DFT results

SiSn [P-3m1], uniaxially strained by -2% along [11-20] / LDA (remark: doubtful: the gap is so narrow that the bands may be crossed or inverted) / calculated band gap 0.03 eV
Hf4S3Se5 [Pm], ordered Pm structure with 50% unlike-atom pairs / AK13 / calculated band gap 1.19 eV
tetragonal O3SrZr [I4/mcm] / PBEsol / calculated smallest direct gap 3.741 eV
AgZn5 [F-43m] / PET-OMAD-S (machine-learned potential) / shear modulus (Hill average) 37.60 GPa / Young's modulus (Hill average) 99.26 GPa / energy relative to the P-62m structure 54.74 meV/atom / Poisson's ratio (Hill average) 0.320 / longitudinal speed of sound in a polycrystal 4.135 km/s / transverse speed of sound in a polycrystal 2.127 km/s
Cu6S4Se3TeV2 [Cm], +1% (001) biaxial strain / PBEsol / hole mass (harmonic mean over directions) 0.526 m_e / energy relative to the unstrained cell 0.835 meV/atom / mean in-plane stress, positive in tension 0.733 GPa
BaCaP [P4/nmm] / mBEEF / volume 30.8 Å³/atom
CrV2S4 [P-1] / SevenNet-0 (machine-learned potential) / formation energy -0.92 eV/atom
CNNaO [R3m] / HSE06 / calculated smallest direct gap 6.103 eV / hole mass (harmonic mean over directions) 2.499 m_e
MoTi7 [P4/mmm] / r2SCAN / density 5.300 g/cm³ / mean distance to the nearest neighbour 2.765 Å / lattice constant a 4.549 Å / lattice constant c 6.525 Å / mean distance from the Ti site to its first shell of neighbours 2.937 Å
Ag2Cu3Ru [P3m1] / PBEsol / lattice constant a 2.678 Å / lattice constant c 13.15 Å / density 10.31 g/cm³ / mean distance to the nearest neighbour 2.591 Å / shortest distance from Ag to its first shell of neighbours 2.678 Å / longest distance from Ag to its first shell of neighbours 2.854 Å
Cd3Dy [I4/mmm], uniaxially strained by -1.2% along [110] / SevenNet-l3i5 (machine-learned potential) / volume 23.3 Å³/atom
BrH phase III [Cmc21], +1.2% (001) biaxial strain / r²SCAN+D3(BJ) / lattice constant b 5.307 Å / density 3.013 g/cm³ / mean distance to the nearest neighbour 1.450 Å / shortest distance from Br to its first shell of neighbours 1.450 Å / longest distance from Br to its first shell of neighbours 1.450 Å / strain normal to the (001) plane -0.862 % [experiment: BrH (Cmc21): a = 6.12, b = 5.44, c = 5.614 Å (diffraction, on the paper's own axes); unstrained BrH (cubic, Fm-3m): density 2.78 g/cm³ (100 K)]
Ag2AlInSTe3 [P1] / HLE17 / calculated smallest direct gap 1.342 eV
BaO8Pt4 [R-3m] / PBEsol / volume 16.1 Å³/atom
HfSe6SnZr [P3m1] / r²SCAN+rVV10 / lattice constant a 3.791 Å / lattice constant c 18.66 Å / density 6.164 g/cm³ / mean distance to the nearest neighbour 2.691 Å
KLaO6Sn2 [P4/mmm] / PBEsol / volume 13.4 Å³/atom